When B1 NbC (no spin) is calculated with r²SCAN, the computed bandgap energy is 0.00 eV. Experiment gives NbC (NaCl type, Fm-3m) a band gap of 0 eV (a metal, no gap).
We ran HSE06 on Pb31VSe32 in I4/mmm and found that its computed bandgap energy is 0.60 eV.
When SrSnO2 in Pmmn is calculated with HSE06, the computed bandgap energy is 1.81 eV.
We ran r²SCAN on Ta5Ge3 in I4/mcm and found that its computed bandgap energy is 0.00 eV. Measurements on it find a band gap of 0 eV (α, metallic, no gap).
We ran r²SCAN on ZrTa3C4 in Pm-3m and found that its computed bandgap energy is 0.00 eV.
We ran r²SCAN on Y5SbTe4 in I4/mmm and found that its computed bandgap energy is 0.00 eV.
When Sr2AlNbO6 in Fm-3m (start: r²SCAN) is calculated with GW (G0W0 from r²SCAN), the computed bandgap energy is 5.21 eV.
When Tm7IrS5 in Cmc2_1 is calculated with r²SCAN (remark: 4f levels left out), the computed bandgap energy is 0.00 eV.
When RbTmW2O8 in P-1 is calculated with HSE06 (remark: 4f levels left out), the computed bandgap energy is 5.10 eV.
We ran DD-r²SCANH with spin-orbit coupling on Cd2ZnTe2Se in Cmc2_1 and found that its computed bandgap energy is 1.80 eV.
We ran HSE06 on HgCN5H2 in P2_1/c and found that its computed bandgap energy is 4.46 eV.
We ran HSE06 on Rb2CaF4 in I4/mmm and found that its computed bandgap energy is 8.17 eV.
When CrHf7Zr8O32 in I-42m is calculated with HSE06, the computed bandgap energy is 4.08 eV.
When Ba3(AsO4)2 in R-3m is calculated with HSE06, the computed bandgap energy is 6.37 eV.
We ran HSE06 on Ca2MoO4 in Pbca and found that its computed bandgap energy is 1.73 eV.
We ran r²SCAN+rVV10 on ZnBeGe2N4 in I-4 and found that its computed bandgap energy is 2.84 eV.
We ran HSE06 on MoTc2P12 in C2/c and found that its computed bandgap energy is 0.48 eV.
When Sr2ZnP2 in Cmc2_1 (start: r²SCAN) is calculated with GW (G0W0 from r²SCAN), the computed bandgap energy is 1.77 eV.
When Zr5Ti7O24 in Pc is calculated with HSE06, the computed bandgap energy is 4.82 eV.
When Ga4O2(BO4)(BO3) in Pmn2_1 is calculated with r²SCAN, the computed bandgap energy is 3.69 eV. Experiment gives Ga4O2(BO4)(BO3) (C2/m) a band gap of 4.46 eV (powder, sol-gel synthesis).
When KCuZnTe2 in I-4m2 is calculated with an optimally tuned hybrid with spin-orbit coupling, the computed bandgap energy is 2.17 eV.
We ran r²SCAN on BaGeSi in P2_13 and found that its computed bandgap energy is 0.28 eV.
When Sn16O31S in Cm (no spin) is calculated with r²SCANh, the computed bandgap energy is 2.09 eV.
We ran HSE06 on InO(OH) in Pmn2_1 and found that its computed bandgap energy is 3.53 eV. When it is measured, the optical gap is 3.7 eV (at an unstated temperature, by diffuse reflectance, on a powder).